First-principles data

## BaBeNH in Pmc21, No. 26
PBE0 results
V/N: 16 Å3/atom

## K5V10O4F17 in P1, No. 1
r²SCAN+U results
V/N: 14 Å3/atom

## EuHgPb in P63mc, No. 186
r²SCAN+rVV10 results
V/N: 28 Å3/atom

## Fr5I3BrCl in P4mm, No. 99
r²SCAN+rVV10 results
V/N: 45 Å3/atom

## PrPt2Al5 in Immm, No. 71
DFT (r2SCAN) results
V/N: 18 Å3/atom

## NaLaSb2 in P63/mmc, No. 194
r²SCAN+rVV10 results
V/N: 33 Å3/atom

## CdNi(CN)2 in P31m, No. 157
r²SCAN+rVV10 results
V/N: 14 Å3/atom

## CsFePdF6 in F-43m, No. 216
r²SCAN+U results
V/N: 16 Å3/atom

## Sr2LuSi6 in I41/amd, No. 141
DFT (r2SCAN) results
V/N: 21 Å3/atom

## Zr3Cd in P63/mmc, No. 194
DFT (r2SCAN) results
V/N: 22 Å3/atom

## Li4SiS4 in Pnma
DFT (r2SCAN) results
V/N: 18 Å3/atom

## ReNi4Ir3 in P-4m2, No. 115
DFT (PBE) results
V/N: 13 Å3/atom

## CsMn4AsSe3 in Amm2, No. 38
hybrid DFT (HSE06) results
V/N: 32 Å3/atom

## ScHS in P-6m2, No. 187
DFT (r2SCAN) results
V/N: 12 Å3/atom

## V2TeI2 in P63/mmc
DFT (r2SCAN) results
V/N: 30 Å3/atom

## beryllium tungstate in P3121, No. 152
DFT (r2SCAN) results
V/N: 15 Å3/atom

## cadmium germanium nitride in I-42d, No. 122
DFT (PBEsol) results
V/N: 13 Å3/atom

## PaPt2AlSi in P4/nmm, No. 129
DFT (r2SCAN) results
V/N: 18 Å3/atom

## calcia in Pm-3m, No. 221
DFT (r2SCAN) results
V/N: 12 Å3/atom
measured: CaO (Fm-3m): volume = 13.95 Å³/atom (298 K, diffraction)

## Li2Mn3O2Se2 in P21/m, No. 11
DFT (r2SCAN) results
V/N: 15 Å3/atom

## MnSnWO6 in P42nm, No. 102
r²SCAN+U results
V/N: 12 Å3/atom

## BaMgO2 in R-3m
DFT (PBE) results
V/N: 15 Å3/atom

## EuPt2In in Pnma
DFT (PBE) results
V/N: 23 Å3/atom

## Li3Mn5N4 in Cm, No. 8
DFT (r2SCAN) results
V/N: 11 Å3/atom

## Ni2PdS6 in P21/c, No. 14
r²SCAN+rVV10 results
V/N: 17 Å3/atom

## BeMnO2 in Pna21, No. 33
r²SCAN+U results
V/N: 10 Å3/atom

## Bi5Se2S3I5 in Cm, No. 8
DFT (r2SCAN) results
V/N: 35 Å3/atom

## RbK3Mn2F12 in P-4m2
r²SCAN+U results
V/N: 15 Å3/atom

## potassium calcium iodide in Cmcm, No. 63
DFT (r2SCAN) results
V/N: 41 Å3/atom

## chlorine in Cmce, No. 64, treated as non-magnetic
DFT (PBE) results
V/N: 36 Å3/atom
measured: Cl (P42/ncm): volume = 28.03 Å³/atom (diffraction)

## Mn3Rh4As in Im-3m, No. 229
r²SCAN+rVV10 results
V/N: 14 Å3/atom

## disodium sulfide in Pmm2, No. 25
DFT (r2SCAN) results
V/N: 24 Å3/atom
measured: Na2S (Fm-3m): volume = 23.39 Å³/atom (diffraction)